Within DFT-PBE, As1 Cl2 Hg2 (space group C2/m, no. 12) is found to have a volume per atom of 27.6 Å3/atom. Experimentally, As1 Cl2 Hg2 (C2/m) has a volume of 25.18 Å³/atom (diffraction). Within DFT-r2SCAN, Dy2 Ge2 Mg1 (space group P4/mbm, no. 127) is found to have a volume per atom of 22.1 Å3/atom. Eu2BrCl3 (space group Pmn21) was studied in DFT-PBE, where its volume per atom equals 26.9 Å3/atom. Ba1 H6 Li2 Sr1 (space group Fm$\bar{3}$m, no. 225) was studied in DFT-r2SCAN, where its volume per atom equals 11.9 Å3/atom. Bi1 Tl1 (space group Pm$\bar{3}$m, no. 221) was studied in DFT-r2SCAN, where its volume per atom equals 30.8 Å3/atom. In1 O6 Sr2 Ta1 (space group Fm$\bar{3}$m, no. 225) was studied in DFT-r2SCAN, where its volume per atom equals 13.7 Å3/atom. Measurements on In1 O6 Sr2 Ta1 (Fm-3m) find a volume of 13.84 Å³/atom (diffraction). Cl6 Cs2 Re1 (space group Fm$\bar{3}$m, no. 225) was studied in DFT-r2SCAN, where its volume per atom equals 31.0 Å3/atom. Measurements on it find a volume of 29.96 Å³/atom (diffraction). Cs1 S2 Sc1 (space group I$\bar{4}$2d, no. 122) was studied in r2SCAN+rVV10, where its volume per atom equals 32.8 Å3/atom. Gd1 O1 P1 Zn1 (space group R$\bar{3}$m, no. 166) was studied in r2SCAN+rVV10, where its volume per atom equals 16.6 Å3/atom. Within r2SCAN+rVV10, GeH4 (space group Imm2) is found to have a volume per atom of 11.2 Å3/atom. Bi1 Cl6 Tl3 (space group P4$_2$/mmc, no. 131) was studied in DFT-PBE, where its volume per atom equals 33.7 Å3/atom. Ba3 Hg4 Ir4 (space group I$\bar{4}$3m, no. 217) was studied in DFT-r2SCAN, where its volume per atom equals 26.0 Å3/atom. Within r2SCAN+rVV10, P1 S4 V1 (space group C2/m, no. 12) is found to have a volume per atom of 20.6 Å3/atom. Ba1 In4 Sb4 (space group P$\bar{3}$m1, no. 164) was studied in DFT-PBE, where its volume per atom equals 36.8 Å3/atom. Within DFT-PBE, YIrPtGa2 (space group P4/nmm) is found to have a volume per atom of 18.6 Å3/atom. Within r2SCAN+rVV10, As2 Ba2 Hg1 (space group Ibam, no. 72) is found to have a volume per atom of 32.6 Å3/atom. Within r2SCAN+rVV10, Cs1 Cu1 K1 Sb1 (space group Cmcm, no. 63) is found to have a volume per atom of 34.7 Å3/atom. Within DFT-r2SCAN, LaRh4In4 (space group I4/mmm) is found to have a volume per atom of 19.6 Å3/atom. Within r2SCAN+rVV10, Br1 H3 Sr2 (space group P$\bar{3}$m1, no. 164) is found to have a volume per atom of 17.7 Å3/atom. Within r2SCAN+rVV10, Y2CuO4 (space group Cmce) is found to have a volume per atom of 12.4 Å3/atom. Within DFT-r2SCAN, Cu2 Mg1 Ti1 (space group P4/nmm, no. 129) is found to have a volume per atom of 14.7 Å3/atom. Within r2SCAN+U, Ba2 Fe4 O11 Sr2 (space group Cmmm, no. 65) is found to have a volume per atom of 12.8 Å3/atom. Within DFT-r2SCAN, Ce1 Co1 Ga1 (space group Pnma, no. 62) is found to have a volume per atom of 17.9 Å3/atom. CuCoFeO4 (space group Imma) was studied in r2SCAN+U, where its volume per atom equals 10.4 Å3/atom. Cs2Zn3N2S (space group P-62m) was studied in DFT-r2SCAN, where its volume per atom equals 25.7 Å3/atom. Within DFT-PBE, Ag1 Pb2 Sb1 Te4 (space group Cmmm, no. 65) is found to have a volume per atom of 32.3 Å3/atom. Within DFT-r2SCAN, Ge4 Ir3 V1 (space group Pm, no. 6) is found to have a volume per atom of 15.8 Å3/atom. Within r2SCAN+rVV10, Fe2 Pb1 Te4 (space group C2/m, no. 12) is found to have a volume per atom of 30.9 Å3/atom. La1 Tl1 (space group P4/mmm, no. 123) was studied in DFT-r2SCAN, where its volume per atom equals 31.1 Å3/atom. Measurements on La1 Tl1 (Pm-3m) find a volume of 30.49 Å³/atom (diffraction). As1 Au2 Cs1 (space group Pnma, no. 62) was studied in DFT-r2SCAN, where its volume per atom equals 33.3 Å3/atom. Within DFT-PBE, NiMnO2 (space group R-3m) is found to have a volume per atom of 9.9 Å3/atom. Within DFT-r2SCAN, K2AuH4 (space group I4/mmm) is found to have a volume per atom of 19.3 Å3/atom.